Formula  Symmetry  System  Method  Remark  Mean atomic volume [Å³/atom]  measured
SrCaTi2O6  I-42m  -0.5% uniaxial strain along [110]  r2SCAN meta-GGA  -  12  -
ordered GaTe₀.₅Se₀.₃₇₅S₀.₁₂₅  #156  -  PET-OMat-S+D3(BJ) (machine-learned potential)  -  27  -
MnFeNi₆  #123  +3.6% uniaxial deformation along [001]  MACE-MPA-0 (machine-learned potential)  -  11  -
ThGeSe  #139  -  PET-OMat-S (machine-learned potential)  -  24  -
Pb₂NbTiO₆  #99  -  GGA-PBEsol  -  13  -
TiMo₂C₃  #187  under biaxial strain of +3% in the (0001) plane  SevenNet-l3i5 (machine-learned potential)  -  11  -
Ge₂BiSbSe₅  #160  under biaxial strain of -1% in the (0001) plane  rev-vdW-DF2  -  26  -
ordered Mg₀.₂₅Zn₀.₇₅S₀.₇₅Te₀.₂₅  #156  -  GGA-PBEsol  -  22  -
tausonite (STO)  -  under biaxial strain of +3% in the (001) plane  rigid-ion Morse (force field)  -  12  unstrained SrTiO3 (Pm-3m): volume = 11.91 Å³/atom (diffraction)
SnGe  I-4m2  -  PET-OMAD-S (machine-learned potential)  -  23  -
Sr₃CrN₃  #176  +2% uniaxial deformation along [0001]  GGA-PBE  -  20  -
anatase-type zirconium dioxide  -  -  GGA-PBEsol  -  14  ZrO2 (P21/c): volume = 11.72 Å³/atom (diffraction)
ordered In₀.₅Al₀.₅N  #166  -  WC  -  10  -
SrTiGeO₅  #14  -  rigid-ion Morse (force field)  doubtful  13  volume = 12.75 Å³/atom (diffraction)
W₃TiSi₅  #8  -  SevenNet-l3i5 (machine-learned potential)  -  14  -
ordered Cd₀.₅Zn₀.₅Te  #160  -  DFT-LDA  -  30  -
Ti₂SiO₂  #119  -  DFT-LDA  -  15  -
CSi₅  #12  -  PET-OMat-S (machine-learned potential)  -  17  -
InGaAlSb₃  #44  +1% uniaxial deformation along [001]  PBE+D3  -  32  -
MgZn₂O₃  #164  under biaxial strain of +1.5% in the (0001) plane  GGA-PBEsol  -  10  -
ordered Si₀.₅Ge₀.₂₅Sn₀.₂₅  #156  -  r2SCAN meta-GGA  -  24  -
ordered Sn₀.₇₅Ge₀.₂₅O₂  #65  -  revPBE  -  12  -
HfPdSi₄  #38  external pressure of 4 GPa  PET-OMAD-S (machine-learned potential)  doubtful: it relaxed to a cell whose proportions differ from the given one's by over 8%  15  -
ordered Ge₀.₅Si₀.₅O₂  #82  -  GGA-PBEsol  -  15  -